DFT results

formula  symmetry  case  functional  remark  mean atomic volume [A^3/atom]  measured
Cs2CuRhF6  Fm-3m  -  HSE06 hybrid DFT  -  16.3  -
Pt8Pb  I4/mmm, No. 139  -  SG4  -  15.7  -
HfTiNi2Cu2In2  I-4, No. 82  -  MACE-MPA-0 (machine-learned potential)  -  16.1  -
ZnSb2O6  C2/m, No. 12  P = 10 GPa  HSE06 hybrid DFT  -  11.4  ZnSb2O6 (P42/mnm) at ambient pressure: volume 11.19 Å³/atom (diffraction)
Pd5Au2Cu  I4/mmm, No. 139  +2.25% uniaxial strain parallel to [100]  SevenNet-0 (machine-learned potential)  -  15.7  -
Pd4MnNi4  I4/mmm, No. 139  -  SevenNet-0 (machine-learned potential)  -  13.1  -
Hf6CoTe2  P-62m  -  r2SCAN+rVV10  -  20.1  -
HfMoSn2Se8  C2/m, No. 12  -2.25% (010) biaxial strain  r2SCAN+rVV10  -  24.2  -
Nb3B2  P4/mbm  +2.4% biaxial strain in the (001) plane  MACE-MPA-0 (machine-learned potential)  -  13.2  -
Rb2InAsBr6  R-3  -  TM  -  34.1  -
V2CrTi  P4/mmm, No. 123  -  DFT-LDA  -  12.7  -
CrIr3  P63/mmc  +1.5% uniaxial strain along [0001]  r2SCAN meta-GGA  doubtful  13.8  -